First-principles data

LaCu3BeSi (P-6m2) by DFT (PBEsol) → formation enthalpy -0.24 eV/atom
Mo5Si3 (P63/mcm) by DFT (r2SCAN) → solar absorptivity of a planar surface 40 %, plasmonic FOM (−Re ε/Im ε) at 633 nm 0.00, reflectance at 633 nm 52 %, difference in reflectivity between polarization directions at a wavelength of 633 nm 1 points, ω_p,mid/ω_p,max (principal values) 0.70
antiperovskite Ca3GeN by DFT (r2SCAN) → atomic volume 22.0 Å³/atom [lab value: volume 21.53 Å³/atom (diffraction)]
Be3As2 (I-42d, No. 122) by r²SCAN+rVV10 → total magnetic moment per atom 0.00 μ_B/atom